Computed values

We ran r2SCAN on GeHfLa [P4/nmm] and found that its density of states within about 0.2 eV of the Fermi level is 1.125 states/eV per atom, its Drude plasma energy (mean over directions) is 2.574 eV, its Drude plasma energy (in the basal plane) is 2.887 eV, its Drude plasma energy (along c) is 1.792 eV, its resistivity times mean free path, ρλ (mean over directions) is 20.06 10⁻¹⁶ Ω m² and its resistivity times mean free path, ρλ (in the basal plane) is 16.11 10⁻¹⁶ Ω m². When Al4P3As [P-4m2] is calculated with TASK, the hole mass (harmonic mean over directions) is 0.365 m_e. When Au$_{3}$Ti$_{2}$ [P4/nmm] is calculated with LDA, the net moment is 0.04 μB per atom. When Cl$_{3}$IPbTl$_{2}$ [Cm] is calculated with r2SCAN (remark: doubtful: it relaxed to a cell whose proportions differ from the given one's by over 8%), the volume is 38.0 Å³ per atom. When BiGaSe$_{2}$Te [P2$_{1}$/m] (under an applied pressure of 3 GPa) is calculated with rVV10, the lowest optical phonon at the zone centre (negative if imaginary) is -50.31 cm⁻¹. When As$_{2}$Bi$_{3}$GaIn$_{4}$ [R3m] is calculated with PET-OMat-S (machine-learned potential) (remark: without LO-TO splitting), the top optical phonon is 196 cm⁻¹. We ran rSCAN on cubic zirconium monocarbide (+2% uniaxial deformation along [111]) and found that its calculated band gap is 0.00 eV. When At$_{2}$H$_{4}$Li$_{3}$Na$_{3}$ [C222] is calculated with HSE06 (remark: doubtful: it includes the strain energy of another functional's geometry), the energy of mixing from Na3H2At and Li3H2At in the I4/mmm structure is 3.186 meV/atom. When AuZn3 [P63/mmc] is calculated with PET-MAD-S 1.6 (machine-learned potential), the energy of formation is -0.16 eV per atom. Experiment gives AuZn3 (Pm-3n) a formation enthalpy of -93.8 kJ/mol, or -0.243 eV/atom (298 K). When AuIn2SbTe2 [I-4m2] is calculated with PBEsol, the volume is 33.3 Å³ per atom. When Ba$_{3}$Lu$_{4}$O$_{9}$ [R3] (+1.5% [1$\bar{1}$00] uniaxial strain, lateral dimensions fixed) is calculated with HSE06, the calculated smallest direct gap is 4.928 eV. Experimentally, unstrained Ba3Lu4O9 (R3) has a band gap of 5.64 eV (powder, diffuse reflectance). We ran LDA on HfPbSe$_{3}$Te [P3m1] (under biaxial strain of +2.4% in the (0001) plane, other dimensions fixed) and found that its density of states within about 0.2 eV of the Fermi level is 0.239 states/eV per atom. We ran optB86b-vdW on LuOsSi$_{3}$ [I4mm] and found that its calculated band gap is 0.00 eV. When Au$_{2}$GeZn [Fm$\bar{3}$m] is calculated with SOGGA, the density of states within about 0.2 eV of the Fermi level is 0.469 states/eV per atom, the mean Fermi velocity is 8.323 10⁵ m/s, the Drude plasma energy (mean over directions) is 7.905 eV and the resistivity times mean free path, ρλ (mean over directions) is 7.434 10⁻¹⁶ Ω m². We ran HSE06 on ferroelectric lithium tantalate (under biaxial strain of +1.6% in the (10$\bar{1}$0) plane, other dimensions fixed) and found that its calculated band gap is 5.30 eV. Measurements on unstrained LiTaO3 (R3c) find a band gap of 4.53 eV (powder, diffuse reflectance). When Ba$_{3}$Hf$_{2}$O$_{7}$ [I4/mmm] (+1.5% isotropic strain within the (100) plane) is calculated with PBEsol, the static permittivity is 43.4. When YZrCu2Ga2 [P-6m2] is calculated with r2SCAN (remark: without LO-TO splitting), the top optical phonon is 233 cm⁻¹. We ran r2SCAN on Ir$_{4}$NbV$_{3}$ [I4/mmm] and found that its lowest optical phonon at the zone centre (negative if imaginary) is 71.76 cm⁻¹. When CdI$_{4}$Nb [C2/m] (lattice parameters set to VCdI$_{4}$ values) is calculated with HSE06+D3(BJ), the density of states within about 0.2 eV of the Fermi level is 0.544 states/eV per atom. When CsHSe [R3m] is calculated with r2SCAN, the hole mass (harmonic mean over directions) is 0.997 m_e, the shear modulus (Hill average) is 3.84 GPa, the Young's modulus (Hill average) is 10.19 GPa, the elastic constant C11 is 20.67 GPa and the elastic constant C12 is 9.60 GPa. We ran r2SCAN on GaB2 [P6/mmm] (on the lattice of AlB2) and found that its lowest optical phonon at the zone centre (negative if imaginary) is 168.5 cm⁻¹. When InS$_{3}$Si [P$\bar{3}$1m] (+1% isotropic strain within the (0001) plane) is calculated with LDA (remark: without LO-TO splitting), the top optical phonon is 571 cm⁻¹. We ran r2SCAN on CrPd$_{2}$Pt$_{8}$W [Fmmm] and found that its net moment is 0.19 μB per atom. When AuIO$_{2}$Sr$_{2}$ [R$\bar{3}$m] is calculated with MACE-MPA-0 (machine-learned potential), the lowest optical phonon at the zone centre (negative if imaginary) is 43.03 cm⁻¹. We ran r2SCAN on YCo2P2 [I4/mmm] (-1.6% biaxial strain in the (100) plane) and found that its lattice constant c is 9.198 Å, its density is 6.645 g/cm³, its mean distance to the nearest neighbour is 2.349 Å, its shortest distance from Co to its first shell of neighbours is 2.199 Å, its longest distance from Co to its first shell of neighbours is 2.230 Å and its strain normal to the (100) plane is 0.854 %. When Pd$_{2}$VZn [P4/mmm] is calculated with PET-OMAD-S (machine-learned potential), the shear modulus (Hill average) is 74.80 GPa, the Young's modulus (Hill average) is 197.0 GPa, the elastic constant C11 is 291.5 GPa, the elastic constant C12 is 93.95 GPa, the elastic constant C13 is 151.6 GPa and the elastic constant C33 is 233.2 GPa. We ran HSE06 on AsGaNa [C2/m] and found that its calculated band gap is 0.64 eV. When Ag$_{3}$FS [R3] is calculated with PBEsol, the elastic constant C13 is 46.81 GPa, the elastic constant C33 is 67.67 GPa, the elastic constant C44 is 16.04 GPa, the Poisson's ratio (Hill average) is 0.393, the longitudinal speed of sound in a polycrystal is 3.365 km/s and the transverse speed of sound in a polycrystal is 1.415 km/s. When YTiNO2 [I212121] is calculated with r2SCAN+D3(BJ), the hole mass (harmonic mean over directions) is 0.907 m_e. We ran HSE06 on Cd4ZnSeTe4 [I-4m2] and found that its calculated band gap is 1.47 eV. When calcium metavanadate [C2/m] (-1% uniaxial deformation along [001]) is calculated with rev-vdW-DF2, the volume is 13.9 Å³ per atom. We ran vdW-DF-cx on Br$_{2}$I$_{2}$MoO [C2/m] and found that its bulk modulus is 28 GPa.